Task: estimate the HSE result for SrCaSn3O8 (space group Cm).
Answer: calculated electronic band gap 4.23 eV

Q: What does DFT-LDA give for MgCd3SeS3 (space group Amm2)?
A: The calculated electronic band gap is 1.07 eV.

Q: What does HSE give for KRbHgTe (space group F-43m)?
A: The calculated electronic band gap is 2.47 eV.

Q: What does GGA-PBEsol give for B1 magnesium telluride?
A: The ΔE (vs. R3m phase) is -3.30 meV per atom.

Task: estimate the DFT-LDA result for Rb2Au6SiGe (space group R3m).
Answer: mean atomic volume 22.7 A^3/atom

Task: estimate the GGA-PBEsol result for zincblende beryllium oxide ((001)-plane biaxial strain: -3%).
Answer: directionally averaged long-wavelength refractive index 1.769 and birefringence (n_e − n_o) 0.012
Measurements on unstrained BeO (P63mc) find a size of the birefringence of 0.014 (single crystal). Measurements on unstrained BeO (bromellite, P63mc) find a refractive index of 1.725.

Q: What does LMBJ give for Ca5TeSe4 (space group Immm) (remark: doubtful)?
A: The effective mass of electrons is 0.46 mₑ.

Task: estimate the MVS result for Ir3Ni (space group R-3m).
Answer: magnetic moment per atom 0.27 μ_B/atom

Q: What does DSH give for SrMgS2 (space group P4/mmm)?
A: The calculated electronic band gap is 3.13 eV.

Q: What does PET-OMat-S (machine-learned potential) give for Sn4Ge7C (space group P3m1)?
A: The ΔH_f is 0.35 eV atom⁻¹.

Q: What does GGA-PBEsol give for Hf2Co (space group P-3m1) (same cell size and shape as Hf2Ru)?
A: The density of states within about 0.2 eV of the Fermi energy is 1.445 states/eV per atom.

Q: What does GGA-PBEsol give for Ag5Sn (space group P-62m) ((0001)-plane biaxial strain: +2%) (remark: doubtful)?
A: The elastic strain energy is 7.601 meV per atom.

Task: estimate the HSE result for CuAuSn (space group I4/mmm) ((001)-plane biaxial strain: +1.5%).
Answer: mean atomic volume 18.6 A^3/atom

Task: estimate the OFR2 result for ZrZnGa2 (space group P4/mmm).
Answer: density of states within about 0.2 eV of the Fermi energy 0.232 states/eV per atom and average electron speed at the Fermi level 9.298 10⁵ m/s

Task: estimate the HSE result for zinc-blende SiGe (space group F-43m) (+1.2% uniaxial strain along [001]).
Answer: calculated electronic band gap 1.02 eV
In experiments on Si0.5Ge0.5 (alloy, amorphous), the optical gap is 1.45 eV (film, hydrogenated a-Si,Ge:H, about 50 at.% Ge, glow discharge, Tauc plot).

Task: estimate the DFT-LDA result for MoPt2 (space group Fd-3m) (remark: doubtful).
Answer: density of states within about 0.2 eV of the Fermi energy 0.607 states/eV per atom

Q: What does CAM-B3LYP give for Cd3Mn2SeTe4 (space group I-4m2) (same cell size and shape as Cd3Zn2SeTe4)?
A: The magnetic moment per atom is 1.00 μ_B/atom.

Q: What does r²SCAN give for Ca2CuN2 (space group C2/m)?
A: The crystal density is 3.652 g/cc, the ⟨d_NN⟩ is 2.053 Å, the a is 10.82 Å, the unit-cell edge length b is 4.923 Å, the lattice parameter c is 6.887 Å and the β angle of the conventional unit cell is 121.6 °.

Task: estimate the r²SCAN result for Sr5MgO6 (space group C2/m) ((100)-plane biaxial strain: +2%).
Answer: minimum optical phonon frequency ω_min at the Γ point (imaginary modes negative) -121.3 cm^-1, average electronic part of the relative permittivity 3.530 and directionally averaged long-wavelength refractive index 1.879

Task: estimate the MACE-MPA-0 (machine-learned potential) result for Ag2HgSnS4 (space group I-42m) (-0.5% uniaxial strain along [001]) (remark: without LO-TO splitting).
Answer: highest phonon wavenumber at q = 0 (without LO–TO splitting) 298 cm^-1

Q: What does HSE give for BaAg2Ga3 (space group P6/mmm)?
A: The mean atomic volume is 21.9 A^3/atom.

Task: estimate the HSE result for Zr2N2Se (space group P6_3/mmc) (at 4 gigapascals).
Answer: a 3.612 Å, lattice parameter c 13.08 Å, crystal density 6.503 g/cc, ⟨d_NN⟩ 2.278 Å, minimum distance from Se to its nearest neighbors 2.875 Å and maximum first-shell Se–neighbour separation r_max 3.182 Å
In experiments on Zr2N2Se (P63/mmc) at ambient pressure, a = 3.64, c = 13.164 Å.

Task: estimate the DFT-LDA result for Cu2CaSiS4 (space group I-42m).
Answer: mean atomic volume 18.5 A^3/atom

Q: What does GGA-PBEsol give for AgHg2InSe4 (space group Cm)?
A: The mean atomic volume is 28.0 A^3/atom.